Crystal & Space group & System & Functional & Result & experiment \\
\hline
Hg3ZnTe4 & Pm & -3.6% uniaxial strain along [100], other dimensions held & Stillinger-Weber (force field) & min. optical phonon freq. at Γ (imag. as negative) 39.07 1/cm & - \\
Bi2O2Se & I4/mmm & - & DFT (LDA) & volume 17.8 A^3/atom & volume 18.49 Å³/atom (diffraction) \\